First-principles data

YScCTe (No. 186), same cell size and shape as YScCSe by DFT (LDA) → density of states within about 0.2 eV of the Fermi level 0.198 states/eV per atom
YHg2Al2 (I4/mmm) by r2SCAN+SOC → energy of formation -0.42 eV per atom
Hf<sub>5</sub>RhRu<sub>4</sub> (No. 123) by DFT-PBEsol → theoretical band gap 0.00 eV
YI3, sheet by PBEsol+SOC → electron affinity 3.82 eV
MnP-type tungsten monophosphide by DFT-PBEsol → volume 14.3 Å³ per atom [observed: volume = 14.39 Å³/atom (diffraction)]
Ag<sub>2</sub>CdSiTe<sub>4</sub> (No. 121) by DFT (r2SCAN) → lattice constant a 6.308 Å, lattice constant c 12.68 Å, density 5.705 g/cm³, mean distance to the nearest neighbour 2.642 Å
tetragonal AgKMnTe2 (I-4m2, tetragonal) by DFT-PBEsol → net moment 0.00 μB per atom
Mg<sub>2</sub>MnIBr<sub>5</sub> (No. 8), FM ordering by DFT (LDA) → theoretical band gap 1.50 eV
LaAgO<sub>3</sub> (No. 40) by r2SCAN0 → theoretical smallest direct gap 3.663 eV
β-uranium disilicide (No. 191), under biaxial strain of +1% in the (10-10) plane by DFT (r2SCAN) → net moment 0.73 μB per atom
OsP4 (C2221) by BLYP → hole mass (harmonic mean over directions) 0.417 m_e
Ta<sub>2</sub>Sn<sub>3</sub>Te<sub>10</sub> (No. 164) by BEEF-vdW → energy of formation -0.10 eV per atom